First-principles data

Crystal  Symmetry  Case  Functional  Remark  Result  measured
ordered Mg0.4Cd0.6Se  I-4m2  -  HSE  -  computed electronic band gap 2.19 eV  -
orthorhombic LaScO3  Pnma  -  r²SCAN  -  volume per atom 13.3 Å³ per atom  volume 13.31 Å³/atom (diffraction)
(10-11)-oriented C2NbTi3Tl2 surface  P3m1  -  r2SCAN+rVV10  -  E_surf 2.16 J/m^2  -
Sc3Si5  P-62m  -  GGA-PBEsol  -  net magnetic moment μ 0.00 μB/atom  -
Ca7GaO48Ru16  P-31m  -  r²SCAN  the magnetic order is undecided  maximum atomic magnetic moment μ_max 1.40 Bohr magnetons; saturation magnetisation μ_0M_s 0.00 T; abs((N_↑ − N_↓)/(N_↑ + N_↓)) at EF 0.00 %; min(E_non-FM) − EFM -119 meV per magnetic atom  -
Cd8Hg3NbSe12  P1  -  r2SCAN+rVV10  -  bulk modulus K 52 GPa  -
MgC20N2F28  P-1  Cu on Mg's site  the study of a defect (r2SCAN+rVV10, against HSE06's band edges)  -  defect formation energy E_f (EF at midgap, most favorable chemical potentials) -2.45 eV  -
(001)-oriented AlCo2Tb2 surface  Immm  -  r²SCAN  -  r2SCAN-calculated energy of nondissociative adsorption of N2 -1.28 eV  -
(11-20)-oriented InMo3Te3 surface  P63/m  -  r²SCAN  -  E_surf 0.13 J/m^2  -
CuGe2Nd3  Pnma  -  r²SCAN  -  volume per atom 25.1 Å³ per atom  -
ordered Mg0.5Cd0.5SnP2  I-4  -  HSE  -  computed electronic band gap 1.72 eV  -
HfLu3N4  Cmmm  -  r²SCAN  -  net magnetic moment μ 0.00 μB/atom  -
(001)-oriented La2MoN3 surface  Immm  -  BEEF-vdW, on RPBE's structures  -  energy of adsorption Ead of oxygen at the BEEF-vdW level -1.15 eV  -
LuPt2Si  Pnma  -  GGA-PBEsol  -  density ρ 14.89 g/cm³; decomposition energy (negative if stable) -16 meV atom⁻¹; total DOS at the Fermi energy 0.35 per eV per atom  -
SrGa2S4  Cccm  (011) surface  r2SCAN+rVV10  -  ionization potential 6.67 eV  -
Bi5Ta3O15  Pnc2  -  HSE  -  computed smallest direct band-gap energy Eg,dir 2.81 eV  -